First-principles data

formula & symmetry & case & expt. & theory & remark & result \\
\hline
MgLa2GeO6 & R-3 & Eu substituting for La, 1 in 6 & - & HSE06 & - & calculated largest energy gap near the Fermi level 3.569 eV; calculated occupied-unoccupied gap 2.433 eV; net spin magnetization integrated over the cell 6 Bohr magnetons; largest single-site spin moment (m_max) 5.969 Bohr magnetons \\
Zr6CI12 & #148 & chlorine-for-iodine substitution (3-fold site), substitution level 1/24 & - & revPBE0 & doubtful & calculated largest energy gap near the Fermi level 1.407 eV; calculated occupied-unoccupied gap 1.407 eV \\
GaAl2As3 & #6 & zinc-for-aluminum substitution (site 4 of 4), 25% Zn substitution & - & rev-vdW-DF2 & - & calculated largest energy gap near the Fermi level 0.869 eV; calculated occupied-unoccupied gap 0.000 eV \\
Cs2NbSBr5 & I4mm & neutral Cs vacancy, 36-atom cell & - & r2SCAN & - & calculated largest energy gap near the Fermi level 1.702 eV; calculated occupied-unoccupied gap 0.000 eV \\
Zr2N2Se & P63/mmc & P substituting for N, 1 in 16 & - & HSE06 & - & calculated largest energy gap near the Fermi level 0.739 eV; calculated occupied-unoccupied gap 0.739 eV \\
SiN2 & Pa-3 & - & - & r²SCAN+SOC & - & calculated largest energy gap near the Fermi level 5.767 eV; calculated occupied-unoccupied gap 5.767 eV \\
Ga5AlP4Sb2 & Pmm2 & neutral Ga vacancy (site 2 of 3), 48-atom cell & - & HSE06 & - & calculated largest energy gap near the Fermi level 0.649 eV; calculated occupied-unoccupied gap 0.000 eV \\
Hg2Zn2SeTe3 & #160 & - & - & HSE06 & - & calculated largest energy gap near the Fermi level 0.322 eV; calculated occupied-unoccupied gap 0.322 eV \\
GeS2 & #137 & - & GeS2 (amorphous, glass): optical gap = 3.2 eV (approximate) & rVV10 & - & calculated largest energy gap near the Fermi level 0.744 eV; calculated occupied-unoccupied gap 0.744 eV \\
Cd4ZnSeTe4 & #8 & aluminum-for-cadmium substitution (site 3 of 4), 12.5% Al substitution & - & PBEsol & - & calculated largest energy gap near the Fermi level 0.629 eV; calculated occupied-unoccupied gap 0.000 eV \\
orthorhombic YTiO3 & - & phosphorus-for-oxygen substitution (5-fold site), substitution level 1/24 & undoped YTiO3 (Pnma): band gap = 0.6 eV (single crystal, 4 K, absorption onset) & HISS & doubtful & calculated largest energy gap near the Fermi level 1.771 eV \\
TiSi4C5 & I-4 & - & - & HSE06 & - & calculated largest energy gap near the Fermi level 2.707 eV; calculated occupied-unoccupied gap 2.707 eV \\
SrPbSe2 & #166 & neutral interstitial oxygen, 28-atom supercell & - & HSE06 & - & calculated largest energy gap near the Fermi level 2.064 eV; calculated occupied-unoccupied gap 2.064 eV \\
InGa5P4As2 & #8 & neutral arsenic on the phosphorus site (site 3 of 4), 36-atom supercell & - & r²SCANh & - & calculated largest energy gap near the Fermi level 1.791 eV; calculated occupied-unoccupied gap 1.791 eV \\
Mg2Pb4Se5I & #156 & large pair separation & - & vdW-DF & - & calculated largest energy gap near the Fermi level 0.658 eV; calculated occupied-unoccupied gap 0.658 eV \\
Cd2Zn2S3Te & R3m & I substituting for Te, 1 in 4 & - & r²SCAN+D3(BJ)-ATM+SOC & - & calculated largest energy gap near the Fermi level 0.244 eV; calculated occupied-unoccupied gap 0.000 eV \\